Calculated properties

- L12 Pd$_3$Y in Pm$\bar{3}$m: r2SCAN volume 17 Å³/atom; vs experiment: volume = 16.89 Å³/atom (diffraction)
- Au$_2$CaGeS$_2$Se$_2$ in C2: rev-vdW-DF2 volume 25 Å³/atom
- B2 TiRu in Pm-3m: HSEsol volume 14 Å³/atom; vs experiment: volume = 14.42 Å³/atom (diffraction)
- MgCd2Zn3S6 in P3m1, P3m1 order with 14% unlike pairs: HSE06 volume 22 Å³/atom
- fcc Xe in Fm-3m: r2SCAN+D3(BJ) volume 61 Å³/atom
- W$_5$Ta$_4$ in I4/mmm: r2SCAN volume 17 Å³/atom
- Ca2SnO4 in I4/mmm: PBEsol volume 14 Å³/atom; vs experiment: Ca2SnO4 (Pbam): volume = 13.02 Å³/atom (diffraction)
- CuTa$_6$C$_3$S$_6$ in C2/m: PBEsol volume 15 Å³/atom
- ZnMnZr$_2$ in P4/mmm, at p = 5 GPa: PET-OMat-S (machine-learned potential) volume 17 Å³/atom
- Zn$_3$Mg$_3$S$_2$Se$_4$ in P3m1, at p = 2 GPa: PBEsol volume 22 Å³/atom
- CdCaPH in P6$_3$mc, (0001) biaxial strain, ε = -2%: r2SCAN-L volume 19 Å³/atom
- UAl2 in Fd-3m: PBEsol volume 18 Å³/atom
- C9H5N in P-1, at 2 GPa: HSE06+D3(BJ) volume 10 Å³/atom; vs experiment: C9H5N (P-1) at ambient pressure: volume = 11.28 Å³/atom (120 K, diffraction)
- Sc2AlCo3 in R-3m: r2SCAN volume 14 Å³/atom
- Zn2SnGeP4 in P1: HSE06 volume 21 Å³/atom
- InHgCsCl$_6$ in P312: TPSSh volume 36 Å³/atom
- Zr$_6$N$_6$TeS$_2$ in P$\bar{3}$1m: HSE06 volume 15 Å³/atom
- FeMn in R$\bar{3}$m: PET-OMat-S (machine-learned potential) volume 11 Å³/atom
- Tl$_4$Fe$_3$Mn$_2$ in P$\bar{3}$m1, at p = 12 GPa: PBEsol volume 15 Å³/atom
- YLuN2 in P-3m1, at 12 GPa: PBEsol volume 13 Å³/atom
- IrFeV$_4$Ta$_2$ in Pm: PBEsol volume 14 Å³/atom
- nevskite (bismuth monoselenide), under uniaxial strain of +1.5% in the [1$\bar{1}$00] direction: rVV10 volume 31 Å³/atom; vs experiment: unstrained BiSe (Fm-3m): volume = 26.87 Å³/atom (diffraction)
- Ag$_5$CuAs$_2$S$_8$ in C2: PBEsol volume 21 Å³/atom
- monoclinic BaBiO3 in C2/m, +1.5% uniaxial strain along [001]: LDA volume 16 Å³/atom; vs experiment: unstrained BaBiO3 (C2/m): volume = 16.42 Å³/atom (diffraction)